First-principles data

crystal; symmetry; system; method; remark; volume [Å³ per atom]; expt.
SnSi7C8; P3m1, No. 156; -; DFT-PBE; -; 11.2; -
CsTlF3; Fm-3m; -; MACE-MPA-0 (machine-learned potential); -; 23.6; -
tetragonal silver tetraiodomercurate(II); -; (001) biaxial strain, ε = +1.2%; PET-OMat-S (machine-learned potential); -; 40.5; unstrained Ag2HgI4 (I-4): volume = 36.01 Å³/atom (diffraction)
B2NP; P-3m1, No. 164; external pressure of 2 GPa; GFN1-xTB (tight binding); -; 9.8; -
Ru; Fm-3m; -; DFT-PBE; -; 13.8; Ru (P63/mmc): volume = 13.57 Å³/atom (diffraction)
nickel monosilicide (NiSi); Pmmn, No. 59; -; RPBE; -; 12.0; NiSi (Pnma): volume = 12.09 Å³/atom (diffraction)
LaNdO3; P3m1, No. 156; -; DFT-PBEsol; -; 15.3; -
zinc-blende gallium monoarsenide; -; (110) biaxial strain, ε = +2.4%; GFN1-xTB (tight binding); -; 24.9; unstrained GaAs (F-43m): volume = 22.59 Å³/atom (diffraction)
TiWAl6; P4/mmm, No. 123; -; DFT (LDA); -; 14.8; -
Al3Ga3N4As2; P3m1, No. 156; (0001) biaxial strain, ε = +1.6%; DFT-PBEsol; -; 14.5; -
Pb2MgS3; P-3m1; -; DFT-PBE; -; 23.9; -
GeTiO4; Cmmm, No. 65; -; DFT (LDA); -; 9.6; -
HfTiNbN3; P3m1, No. 156; (0001) biaxial strain, ε = -2.4%; optB88-vdW; -; 10.4; -
trigonal Te; P3221; +0.8% uniaxial strain along [11-20]; PBE+D3(BJ); -; 32.2; unstrained Te (P3121): volume = 34.00 Å³/atom (diffraction)
ZrTi7N4; Amm2, No. 38; -3% axial strain in the [001] direction; DFT-r2SCAN; -; 12.5; -
YSc2N3; P-3m1, No. 164; -; DFT (LDA); -; 11.9; -
Zr4CAs4; I4/mmm, No. 139; external pressure of 1.5 GPa; MACE-MPA-0+D3(BJ) (machine-learned potential); -; 24.9; -
In2Ga5AlN8; P3m1; +1.6% biaxial strain in the (0001) plane; PET-OMAD-S (machine-learned potential); -; 12.5; -
A15 V3Pt; Pm-3n, No. 223; (110) biaxial strain, ε = +3%; SevenNet-0 (machine-learned potential); -; 14.3; unstrained V3Pt (Pm-3n): volume = 13.89 Å³/atom (diffraction)
TiVO3; R3c, No. 161; -; DFT-r2SCAN; -; 10.3; -
NbRu2Mn; Fm-3m; -; DFT-PBE; -; 14.8; -
CeBC; I4mm; -; DFT-PBEsol; -; 15.2; -
sodium orthoplumbate (Na4PbO4); P-1, No. 2; -; PET-OMAD-S (machine-learned potential); -; 15.7; -
W2MoReS8; P3m1, No. 156; external pressure of 4 GPa; GFN1-xTB (tight binding); doubtful: it relaxed to a cell whose proportions differ from the given one's by over 8%; 16.3; -
Ga3AlO6; Cm, No. 8; (001) biaxial strain, ε = +1.5%; DFT (LDA); -; 10.2; -
orthorhombic indium(II) sulfide; -; -; SevenNet-0 (machine-learned potential); doubtful: it relaxed to a cell whose proportions differ from the given one's by over 8%; 25.9; volume = 23.29 Å³/atom (diffraction)
La2YAlO6; C2/m, No. 12; -; DFT-r2SCAN; -; 13.0; -
tin(IV) oxide (SnO2); P6_3mc, No. 186; -; CHGNet 0.3.0+D3(BJ) (machine-learned potential); -; 13.3; SnO2 (P42/mnm): volume = 11.92 Å³/atom (diffraction)
Fe5PtNi4; P4/mmm, No. 123; -; SevenNet-0 (machine-learned potential); -; 11.9; -
cubic perovskite caesium lead bromide; -; -; DFT-r2SCAN; -; 42.0; volume = 40.45 Å³/atom (diffraction)
HfTi3S8; P-4m2, No. 115; -; DFT-PBE; -; 18.9; -
HfSi3C2Ge2; P3m1, No. 156; external pressure of 6 GPa; rev-vdW-DF2; -; 14.4; -